We ran HSE06 on TlTeS in P21, No. 4 and found that its computed least direct gap is 1.32 eV.
We ran HSE06 on TlSb3S5 in P21/c, No. 14 and found that its computed least direct gap is 2.14 eV.
We ran HSE06 on InGa3As4 in P-43m and found that its computed least direct gap is 1.00 eV. As measured, In0.25Ga0.75As (alloy, F-43m) has a band gap of 1.18 eV (film, strained on GaAs, optical measurement).
We ran HSE06 on GaZn2PN4 in I-4, No. 82 and found that its computed least direct gap is 4.41 eV.
When MnY3O7 in C2221, No. 20 is calculated with HSE06, the computed least direct gap is 1.87 eV and the computed band gap with spin-orbit coupling is 1.87 eV.
When SnZnCuAgSe4 in I-4, No. 82 is calculated with HSE06, the computed least direct gap is 0.77 eV. Experimentally, SnZnCuAgSe4 (alloy, I-4) has a band gap of 1.12 eV (film).
When ZnMg2N2 in I4/mmm, No. 139 is calculated with HSE06, the computed least direct gap is 3.24 eV, the density is 2.95 g/cm³ and the energy above competing phases is -16 meV/atom.
When TaTiGaO6 in P42nm, No. 102 is calculated with r2SCANh, the computed least direct gap is 3.26 eV, the computed band gap with spin-orbit coupling is 3.26 eV, the density is 6.87 g/cm³ and the energy above competing phases is 24 meV/atom.
When Li3PrS3 in R-3 is calculated with HSE06 (remark: 4f levels left out), the computed least direct gap is 3.94 eV and the computed band gap with spin-orbit coupling is 3.66 eV.
When InZn2PN4 in Pmn21, No. 31 is calculated with HSE06, the computed least direct gap is 2.88 eV.
We ran HSE06 on CaAu2S2 in I41/amd and found that its computed least direct gap is 2.19 eV, its density is 7.28 g/cm³ and its energy above competing phases is 93 meV/atom.
When Sn2ZrO6 in P-31m, No. 162 is calculated with HSE06, the computed least direct gap is 5.06 eV.
When calcium ferrite-type Sc2SrO4 is calculated with r2SCAN, the computed least direct gap is 4.01 eV.
We ran HSE06 on AgCaPO4 in Cmcm, No. 63 and found that its computed least direct gap is 4.77 eV.
We ran HSE06 on rutile-type ZrO2 and found that its computed least direct gap is 5.28 eV, its computed band gap with spin-orbit coupling is 5.24 eV, its density is 5.35 g/cm³ and its energy above competing phases is 51 meV/atom. Measurements on ZrO2 (monoclinic, P21/c) find a smallest direct gap of 5.3 eV (electron energy loss spectroscopy) and a density of 5.65 g/cm³. Measurements on ZrO2 (phase not stated) find a band gap of 5.7 eV (approximate).
When Al2Mg2Se4S in P-3m1, No. 164 is calculated with HSE06, the computed least direct gap is 2.35 eV.
When BiOS in Cmce, No. 64 is calculated with HSE06, the computed least direct gap is 1.39 eV.
When Lu4Ba3O9 in R3, No. 146 is calculated with HSE06, the computed least direct gap is 5.03 eV. As measured, it has a band gap of 5.64 eV (powder, diffuse reflectance).
We ran HSE06 on Al2Cd3Ge3O12 garnet and found that its computed least direct gap is 4.25 eV and its computed band gap with spin-orbit coupling is 4.17 eV.
We ran HSE06 on MgY2BaO5 in Pnma, No. 62 and found that its computed least direct gap is 5.04 eV, its computed band gap with spin-orbit coupling is 5.04 eV, its density is 5.63 g/cm³ and its energy above competing phases is 27 meV/atom.
When Be2Si2AsP3 in C2, No. 5 is calculated with HSE06, the computed least direct gap is 1.79 eV.
We ran HSE06 on CdBaF4 in Cmc21, No. 36 and found that its computed least direct gap is 6.32 eV.
We ran HSE06 on RbCuHfSe3 in Cmcm and found that its computed least direct gap is 1.16 eV. In experiments on it, the band gap is 1.2 eV (powder, diffuse reflectance).
When AlGaCu2O4 in P-3m1, No. 164 is calculated with HSE06, the computed least direct gap is 3.90 eV.
When Tl2Ag2SnTe4 in Fmm2 is calculated with HSE06, the computed least direct gap is 1.12 eV.
We ran HSE06 on kilchoanite (Ca3Si2O7) and found that its computed least direct gap is 6.48 eV.
We ran r2SCAN on CaAgSb in Pnma and found that its computed least direct gap is 0.58 eV and its computed band gap with spin-orbit coupling is 0.13 eV.
When LaMoO4 in P21/c is calculated with HSE06, the computed least direct gap is 1.61 eV, the computed band gap with spin-orbit coupling is 1.58 eV, the density is 6.22 g/cm³ and the energy above competing phases is 84 meV/atom.
We ran HSE06 on Cs2Se in Pnma, No. 62 and found that its computed least direct gap is 2.95 eV and its computed band gap with spin-orbit coupling is 2.89 eV.
When Mg2ZnBN3 in P63/mmc is calculated with HSE06, the computed least direct gap is 2.09 eV, the density is 3.26 g/cm³ and the energy above competing phases is 36 meV/atom.
When CdBeSi2As4 in I-4, No. 82 is calculated with HSE06, the computed least direct gap is 1.84 eV and the computed band gap with spin-orbit coupling is 1.69 eV.
When AlMg2AgTe4 in I-42m, No. 121 is calculated with HSE06, the computed least direct gap is 2.68 eV and the computed band gap with spin-orbit coupling is 2.45 eV.